compound  symmetry  case  measured  theory  remark  result
Al2PAs  P-4m2  at 2 GPa  -  DFT (PBEsol)  without LO-TO splitting  maximum zone-center phonon frequency (no LO-TO splitting) 428 1/cm
La₄S₂TeSeH₄  C2/m, no. 12  -  -  DFT (r2SCAN)  -  V/N 19.8 Å³/atom
Zn₂Pd₃Cd₂Mg  Immm, no. 71  -  -  DFT (PBEsol)  -  N(E) within ~0.4 eV of E_F 0.270 states/eV per atom; arithmetic mean of the Voigt and Reuss shear moduli 42.49 GPa; Hill Young's modulus E_H 113.9 GPa; highest phonon frequency at q = 0 for the cell used in the calculation 268.8 1/cm; Mg₃Pd₃Zn₂–Cd₃Pd₃Zn₂ mixing energy (Immm endmembers as reference) -7.879 meV atom⁻¹; Poisson's ratio (Hill) 0.340
Li2PdO2  Immm  -  -  DFT (r2SCAN)  without LO-TO splitting  maximum zone-center phonon frequency (no LO-TO splitting) 623 1/cm
alpha-titanium  P6₃/mmc, no. 194  -  C44 46.7 GPa (hcp, single crystal, 298 K), Poisson's ratio 0.31 (polycrystal, 298 K, typical value, isotropic), longitudinal speed of sound 6070 m/s (298 K), transverse speed of sound 3.12 km/s (at room temperature), Debye temperature 420 K (α, calorimetric)  PET-OMAD-S (machine-learned potential)  -  elastic constant C44 41.94 GPa; Poisson's ratio (Hill) 0.309; longitudinal wave velocity of the polycrystalline aggregate 6.020 km/s; polycrystalline transverse sound velocity 3.167 km/s; Debye temperature from elastic constants 412.5 K
LiFeSn2O6  R3  -  -  WC  not the ground state  magnetic moment per atom 0.50 μ_B/atom
CdS  P42/mnm  -3.6% uniaxial strain along [110], other dimensions held  unstrained CdS (greenockite, P63mc): band gap 2.4 eV  evGW@r²SCAN  -  calculated E_g (direct) 2.635 eV
AgBaSbSe₃  P2₁/m, no. 11  -  -  DFT (PBEsol)  without LO-TO splitting  maximum zone-center phonon frequency (no LO-TO splitting) 168 1/cm
GaInPd₂Ti₂  P6̄m2, no. 187  -  -  optB88-vdW  -  N(E) within ~0.2 eV of E_F 0.727 states/eV per atom
Cr₂WO₈  P3̄m1, no. 164  -  -  DFT (r2SCAN)  doubtful: it includes the strain energy of another functional's geometry  formation energy -1.92 eV atom⁻¹
CdMgTe₂  Pmn2₁, no. 31  -  -  DFT (PBEsol)  -  calculated E_g (direct) 1.424 eV
MoTaB₂  C2, no. 5  -  -  r²SCAN+SOC  -  N(E) within ~0.4 eV of E_F 0.339 states/eV per atom